DFT results

Within MACE-MPA-0+D3(BJ) (machine-learned potential), PbGeCO [P3m1] is found to have a Hill shear modulus of 27.27 GPa, an aggregate Young's modulus Y (VRH) of 74.99 GPa, a c11 of 166.8 GPa, a c12 of 75.23 GPa, a c13 of 61.84 GPa and a c33 of 169.1 GPa.

Within DFT (PBEsol), KCaF3 fluoroperovskite [Pm-3m] is found to have a Hill shear modulus of 26.74 GPa, an aggregate Young's modulus Y (VRH) of 68.69 GPa, a c11 of 121.0 GPa, a c12 of 19.18 GPa and a c44 of 16.84 GPa.

ZnSnPAs [P3m1] was studied in MACE-MPA-0 (machine-learned potential), where its Hill shear modulus equals 21.73 GPa, its aggregate Young's modulus Y (VRH) equals 57.11 GPa, its c11 equals 103.2 GPa, its c12 equals 49.90 GPa, its c13 equals 21.97 GPa and its c33 equals 79.26 GPa.

NbSi4C5 [I-4m2] was studied in PET-OMat-S (machine-learned potential), where its Hill shear modulus equals 82.71 GPa, its aggregate Young's modulus Y (VRH) equals 217.6 GPa, its c11 equals 402.0 GPa, its c12 equals 44.03 GPa, its c13 equals 133.4 GPa and its c33 equals 346.5 GPa.

Fe5Co2Ni3 [P4/mmm] was studied in MACE-MPA-0 (machine-learned potential), where its Hill shear modulus equals 57.92 GPa, its aggregate Young's modulus Y (VRH) equals 154.7 GPa, its c11 equals 269.8 GPa, its c12 equals 56.77 GPa, its c13 equals 134.7 GPa and its c33 equals 219.6 GPa.

TaNbP2 [P-6m2] was studied in PET-OMAD-S (machine-learned potential), where its Hill shear modulus equals 106.4 GPa, its aggregate Young's modulus Y (VRH) equals 268.1 GPa, its c11 equals 253.0 GPa, its c12 equals 111.4 GPa, its c13 equals 155.2 GPa and its c33 equals 380.3 GPa.

Hg2CdSTe2 [Imm2] was studied in Stillinger-Weber (force field), where its Hill shear modulus equals 18.49 GPa, its aggregate Young's modulus Y (VRH) equals 49.10 GPa, its isotropic Poisson ratio (VRH) equals 0.328, its longitudinal wave velocity of the polycrystalline aggregate equals 3.154 km/s, its transverse acoustic velocity v_T in polycrystalline form equals 1.597 km/s and its Debye temperature from elastic constants equals 170.5 K.

Within DFT-LDA, RbAlO2 [Fd-3m] is found to have a Hill shear modulus of 41.85 GPa, an aggregate Young's modulus Y (VRH) of 110.7 GPa, a c11 of 124.6 GPa, a c12 of 94.14 GPa and a c44 of 80.01 GPa.

Within PET-OMat-S (machine-learned potential), AgS3 [Im-3m] is found to have a Hill shear modulus of 28.70 GPa, an aggregate Young's modulus Y (VRH) of 74.86 GPa, a c11 of 103.3 GPa, a c12 of 43.78 GPa, a c44 of 28.03 GPa and an isotropic Poisson ratio (VRH) of 0.304.

Co4B3 [C2/c] was studied in PET-OMat-S (machine-learned potential), where its Hill shear modulus equals 95.97 GPa, its aggregate Young's modulus Y (VRH) equals 256.4 GPa, its isotropic Poisson ratio (VRH) equals 0.336, its longitudinal wave velocity of the polycrystalline aggregate equals 7.104 km/s, its transverse acoustic velocity v_T in polycrystalline form equals 3.532 km/s and its Debye temperature from elastic constants equals 583.5 K.

Ga3PAsSb [P3m1] (in the unit cell of In3PAsSb) was studied in DFT (PBE) (remark: doubtful: the k-mesh, or the interpolation on it, may be too coarse), where its Hill shear modulus equals 19.28 GPa, its aggregate Young's modulus Y (VRH) equals 41.35 GPa, its c11 equals 40.81 GPa, its c12 equals 9.43 GPa, its isotropic Poisson ratio (VRH) equals 0.072 and its longitudinal wave velocity of the polycrystalline aggregate equals 3.261 km/s.

Within DFT (PBE), YN [F-43m] is found to have a Hill shear modulus of 32.93 GPa, an aggregate Young's modulus Y (VRH) of 89.97 GPa, an energy relative to the rock-salt phase of 249.1 meV/atom, an isotropic Poisson ratio (VRH) of 0.366 and a longitudinal wave velocity of the polycrystalline aggregate of 5.790 km/s.

Within PET-OMat-S (machine-learned potential), Pd4GeSi3 [Pm] is found to have a Hill shear modulus of 48.39 GPa and an aggregate Young's modulus Y (VRH) of 129.8 GPa.

HfZrO4 [P21/m] was studied in DFT (PBEsol), where its Hill shear modulus equals 72.26 GPa, its aggregate Young's modulus Y (VRH) equals 193.0 GPa, its isotropic Poisson ratio (VRH) equals 0.336, its longitudinal wave velocity of the polycrystalline aggregate equals 5.901 km/s and its transverse acoustic velocity v_T in polycrystalline form equals 2.936 km/s.

Li2TaSbO6 [R3] was studied in PET-OMat-S+D3(BJ) (machine-learned potential), where its Hill shear modulus equals 108.9 GPa, its aggregate Young's modulus Y (VRH) equals 261.8 GPa, its c11 equals 267.9 GPa, its c12 equals 50.46 GPa, its c13 equals 99.74 GPa and its c33 equals 292.6 GPa.

Within MACE-MPA-0 (machine-learned potential), MnMg2S3 [I-4m2] is found to have a Hill shear modulus of 15.25 GPa, an aggregate Young's modulus Y (VRH) of 41.72 GPa, an ω_max(Γ) of the simulation cell of 342.4 cm-1, an isotropic Poisson ratio (VRH) of 0.368, a longitudinal wave velocity of the polycrystalline aggregate of 5.487 km/s and a transverse acoustic velocity v_T in polycrystalline form of 2.506 km/s.

Within DFT (PBEsol), In2GaAlSb4 [R3m] is found to have a Hill shear modulus of 23.58 GPa, an aggregate Young's modulus Y (VRH) of 60.57 GPa, a c11 of 81.22 GPa, a c12 of 31.95 GPa, a c13 of 26.40 GPa and a c33 of 89.25 GPa.

Within PET-OMat-S (machine-learned potential), PtCuAl [P3m1] is found to have a Hill shear modulus of 48.46 GPa, an aggregate Young's modulus Y (VRH) of 130.7 GPa, a c11 of 192.8 GPa, a c12 of 110.0 GPa, a c13 of 108.7 GPa and a c33 of 265.1 GPa.

Within DFT (PBE), TeMoO6 [P4mm] is found to have a Hill shear modulus of 102.5 GPa, an aggregate Young's modulus Y (VRH) of 253.0 GPa, a c11 of 320.2 GPa, a c12 of 178.9 GPa and a c13 of 34.35 GPa.

Within PET-OMat-S (machine-learned potential), Cr2CO [R-3m] (remark: not the ground state) is found to have a Hill shear modulus of 112.3 GPa, an aggregate Young's modulus Y (VRH) of 267.0 GPa, a c11 of 284.4 GPa, a c12 of 33.66 GPa, a c13 of 89.86 GPa and a c33 of 302.2 GPa.

FeCoMnNi [Pmmm] was studied in MACE-MPA-0 (machine-learned potential), where its Hill shear modulus equals 85.64 GPa and its aggregate Young's modulus Y (VRH) equals 215.8 GPa. As measured, FeCoMnNi (Fm-3m) has a shear modulus of 77 GPa (polycrystal).

YB6 [Pm-3m] was studied in MACE-MPA-0 (machine-learned potential), where its Hill shear modulus equals 50.34 GPa, its aggregate Young's modulus Y (VRH) equals 137.3 GPa, its c11 equals 369.3 GPa, its c12 equals 67.37 GPa, its c44 equals 18.84 GPa and its isotropic Poisson ratio (VRH) equals 0.364. In the lab, it shows a Young's modulus of 383 GPa.

Ir2Pd2GeSi [P3m1] was studied in PET-OMat-S (machine-learned potential), where its Hill shear modulus equals 45.81 GPa, its aggregate Young's modulus Y (VRH) equals 124.9 GPa, its c11 equals 277.6 GPa, its c12 equals 178.4 GPa, its c13 equals 142.0 GPa and its c33 equals 128.6 GPa.

FeMn2 [P-3m1] was studied in MEAM (force field), where its Hill shear modulus equals 42.15 GPa, its aggregate Young's modulus Y (VRH) equals 115.5 GPa, its c11 equals 221.9 GPa, its c12 equals 117.3 GPa, its c13 equals 103.6 GPa and its c33 equals 236.8 GPa.

Within PET-OMat-S (machine-learned potential), Ta2NbN3 [Pmm2] is found to have a Hill shear modulus of 174.5 GPa and an aggregate Young's modulus Y (VRH) of 438.4 GPa.

WHf4C5 [R-3m] was studied in SevenNet-0 (machine-learned potential), where its Hill shear modulus equals 122.5 GPa, its aggregate Young's modulus Y (VRH) equals 319.2 GPa, its c11 equals 433.2 GPa, its c12 equals 178.7 GPa, its c13 equals 203.4 GPa and its c33 equals 389.1 GPa.

HfTiS2Se2 [C2] was studied in PET-OMat-S (machine-learned potential), where its Hill shear modulus equals 6.42 GPa, its aggregate Young's modulus Y (VRH) equals 15.14 GPa, its isotropic Poisson ratio (VRH) equals 0.180, its longitudinal wave velocity of the polycrystalline aggregate equals 2.033 km/s, its transverse acoustic velocity v_T in polycrystalline form equals 1.270 km/s and its Debye temperature from elastic constants equals 132.3 K.

Within MACE-MPA-0 (machine-learned potential), Al3As2P [Cmc2_1] is found to have a Hill shear modulus of 35.82 GPa, an aggregate Young's modulus Y (VRH) of 94.32 GPa, an isotropic Poisson ratio (VRH) of 0.317, an empirical Vickers hardness estimate of 5.409 GPa, a longitudinal wave velocity of the polycrystalline aggregate of 6.452 km/s and a transverse acoustic velocity v_T in polycrystalline form of 3.343 km/s.

Within PET-OMat-S (machine-learned potential), cubic perovskite SrNbO3 [Pm-3m] is found to have a Hill shear modulus of 71.26 GPa, an aggregate Young's modulus Y (VRH) of 187.3 GPa, a c11 of 321.0 GPa, a c12 of 91.20 GPa, a c44 of 51.24 GPa and an isotropic Poisson ratio (VRH) of 0.314.

Within MACE-MPA-0 (machine-learned potential), PbSiO3 [Pm-3m] is found to have a Hill shear modulus of 69.78 GPa, an aggregate Young's modulus Y (VRH) of 180.8 GPa, a c11 of 167.8 GPa, a c12 of 137.6 GPa, a c44 of 167.1 GPa and an isotropic Poisson ratio (VRH) of 0.296. When PbSiO3 (amorphous) is measured, the Young's modulus is 44.08 GPa.

rock-salt ZrN [Fm-3m] was studied in PET-OMAD-S (machine-learned potential), where its Hill shear modulus equals 135.1 GPa, its aggregate Young's modulus Y (VRH) equals 341.4 GPa, its c11 equals 532.9 GPa, its c12 equals 94.82 GPa, its c44 equals 96.66 GPa and its isotropic Poisson ratio (VRH) equals 0.264. As measured, it has a shear modulus of 160 GPa, a Young's modulus of 510 GPa (fcc), a C11 of 471 GPa (rock salt), a C12 of 88 GPa (295 K, neutron scattering), a C44 of 138 GPa (rock salt) and a Poisson's ratio of 0.25.

rock-salt InN [Fm-3m] was studied in DFT (PBEsol), where its Hill shear modulus equals 104.7 GPa, its aggregate Young's modulus Y (VRH) equals 263.0 GPa, its c11 equals 286.4 GPa, its c12 equals 125.9 GPa, its c44 equals 125.1 GPa and its isotropic Poisson ratio (VRH) equals 0.256.